Crystal & Space group & System & Theory & Remark & Result & observed \\
\hline
WMnCo$_{2}$P$_{2}$ (tungsten manganese cobalt phosphide) & Pmn2$_{1}$, no. 31 & +2% biaxial strain in the (100) plane & MACE-MPA-0 (machine-learned potential) & - & elastic strain energy 6.952 meV per atom; average in-plane normal stress (+ tensile, − compressive) 4.579 GPa & - \\
CeB6 & Pm-3m & -0.5% uniaxial strain along [111] & SevenNet-l3i5 (machine-learned potential) & without LO-TO splitting & top zone-centre optical mode 1368 cm^-1 & unstrained CeB6 (Pm-3m): highest zone-centre phonon = 1271 cm⁻¹ (single crystal, 300 K, Raman scattering) \\
cubic perovskite AlBiO$_{3}$ & - & - & PBEsol+D3 & - & volume 10.6 Å^3/atom & - \\
intermetallic Pb$_{2}$Pd$_{3}$Al & R$\bar{3}$m, no. 166 & - & GGA-PBE & - & formation energy per atom -0.34 eV per atom & - \\
GeSi$_{2}$O$_{6}$ & C222, no. 21 & +1.5% biaxial strain in the (001) plane & MACE-MPA-0+D3(BJ) (machine-learned potential) & - & elastic strain energy 2.446 meV per atom; average in-plane normal stress (+ tensile, − compressive) 1.791 GPa & - \\
TiWS$_{2}$Se$_{2}$ & - & two-dimensional (2D) nanosheet & GGA-PBE & - & DOS near E$_{F}$ (about ±0.2 eV) 0.587 states/eV per atom & - \\
Fe$_{3}$CoB$_{4}$ (iron cobalt boride) & Imm2, no. 44 & +1% uniaxial strain along [100] & revPBE & - & theoretical electronic band gap 0.00 eV & - \\
GeSi2C2 & R3m & - & GFN1-xTB (tight binding) & doubtful: it relaxed to a cell whose proportions differ from the given one's by over 8% & lowest optical phonon frequency at Γ (imaginary shown as negative) -37.02 cm^-1 & - \\